formula; symmetry; system; method; remark; result; measured
HfO8V3; P2/m, no. 10; -; LDA; -; formation energy -3.15 eV/atom; -
AsNb3P2; Cc, no. 9; -; PBEsol; -; formation energy -0.98 eV/atom; -
AuBiOSe; R3m, no. 160; -; PBEsol; -; volume 19.1 Å³/atom; -
Au6GeSn; Pmm2, no. 25; -; revPBE; -; density of states within about 0.2 eV of the Fermi level 0.285 states/eV per atom; -
bismuth oxytelluride (Bi2O2Te); R-3m, no. 166; -; PBE+D3(BJ); -; "density 8.907 g/cm³; mean distance to the nearest neighbour 2.503 Å; lattice constant a 3.853 Å; lattice constant c 25.13 Å; mean distance from the Te site to its 6 nearest neighbours 3.211 Å"; -
MoSTe3W; P3m1, no. 156; +2% uniaxial strain along [1-100], other dimensions held; vdW-DF; -; calculated smallest direct gap 0.510 eV; -
C4NbZr3; Pm-3m, no. 221; -; PW91; -; density of states within about 0.2 eV of the Fermi level 0.228 states/eV per atom; -
BaCdO3Sr; Imm2, no. 44; -; CHGNet 0.3.0 (machine-learned potential); -; lowest optical phonon at the zone centre (negative if imaginary) -113.4 cm⁻¹; -
GeO8Si3; C2/m, no. 12; +2.4% biaxial strain in the (001) plane, other dimensions held; rigid-ion Morse (force field); -; "energy relative to the unstrained cell 22.01 meV/atom; mean in-plane stress, positive in tension 16.18 GPa"; -
Pb2HfZrO6; P4/mmm; -; PBEsol; doubtful: it includes the strain energy of another functional's geometry; formation energy -2.58 eV/atom; -
GeO8SiSn2; Pm, no. 6; -1.5% biaxial strain in the (001) plane; revTPSS; -; calculated smallest direct gap 1.885 eV; -
CoCu; Fd-3m, no. 227; -; PBEsol; -; volume 11.0 Å³/atom; -
Cl3Co2I3; Amm2, no. 38; -; rev-vdW-DF2; -; hole mass (harmonic mean over directions) 1.800 m_e; -
molybdenum dioxydibromide (MoO2Br2); -; nanosheet, +1% biaxial strain in its plane; HSE06@PBE; -; electron affinity 4.93 eV; -
AgCuAl4; P4/mmm; -; LDA; -; volume 17.0 Å³/atom; -
InGaSe2; R3m; +4.5% uniaxial strain along [1-100], other dimensions held; LDA; without LO-TO splitting; highest zone-center phonon 261 cm-1; -
PtS8Sn3; R-3m, no. 166; -; PBEsol; without LO-TO splitting; highest zone-center phonon 337 cm-1; -
O6ThZr2; C2/m, no. 12; on the lattice of ThTi2O6; HSE06; -; calculated smallest direct gap 6.377 eV; -
BiNaSeTe; R3m, no. 160; -; HSE06@PBE; -; calculated smallest direct gap 1.902 eV; -
WSi2O6; C222; -; PBEsol; -; "density 4.063 g/cm³; mean distance to the nearest neighbour 1.656 Å; lattice constant a 4.526 Å; lattice constant b 9.622 Å; lattice constant c 6.306 Å; mean distance from the W site to its 4 nearest neighbours 1.867 Å"; -
zincblende zinc(II) sulfide; F-43m, no. 216; +1.6% biaxial strain in the (001) plane; PBEsol0; -; calculated smallest direct gap 3.618 eV; unstrained ZnS (sphalerite, F-43m): band gap = 3.54 eV (298 K)
BiFeS3; R3m, no. 160; at 4 GPa; PBEsol; -; change in volume -9.716 %; -
CuAu-ordered AsGa2Sb; -; +4.5% uniaxial strain along [001]; PBE+D3(BJ); -; "energy relative to the unstrained cell 12.62 meV/atom; uniaxial stress, positive in tension 3.140 GPa"; -
BaCaO6Ti2; Amm2, no. 38; -; r²SCAN; -; hole mass (harmonic mean over directions) 1.311 m_e; -
Hf2Rh; I4/mcm, no. 140; +1% biaxial strain in the (100) plane; PBEsol; -; calculated band gap 0.00 eV; unstrained Hf2Rh (Ti2Ni type, Fd-3m): band gap = 0 eV (a metal, no gap)
wurtzite HgTe; P63mc; -1.5% biaxial strain in the (11-20) plane; Stillinger-Weber (force field); without LO-TO splitting; highest zone-center phonon 173 cm-1; HgTe (zinc blende, F-43m): highest zone-centre phonon = 116 cm⁻¹ (film, 1.5 K, resonant Raman scattering)
AgCo2Rh; P3m1, no. 156; -; SCAN; -; "density of states within about 0.2 eV of the Fermi level 0.679 states/eV per atom; mean Fermi velocity 4.134 10⁵ m/s; spin polarisation near the Fermi level -49.30 %; largest spin moment on one atom 2.024 μB"; -
O6Pb2SnTi; P4mm, no. 99; +2% biaxial strain in the (001) plane; PBE; -; calculated smallest direct gap 2.271 eV; -
GeSi; C2/m, no. 12; +1.5% biaxial strain in the (100) plane, other dimensions held; PBE; doubtful; electron effective mass 0.10 m_e; -
BaCr7O12; Im-3; -; r²SCAN; -; magnetic moment 1.00 μB/atom; -
O6TeW; P4mm, no. 99; -; MACE-MPA-0 (machine-learned potential); -; "elastic constant C44 65.68 GPa; Poisson's ratio (Hill average) 0.235; longitudinal speed of sound in a polycrystal 7.347 km/s; transverse speed of sound in a polycrystal 4.322 km/s; elastic Debye temperature 590.1 K"; -
Mo2N4WZr; P-3m1, no. 164; +2.4% biaxial strain in the (0001) plane; PET-OMat-S (machine-learned potential); -; "energy relative to the unstrained cell 18.76 meV/atom; mean in-plane stress, positive in tension 10.82 GPa"; -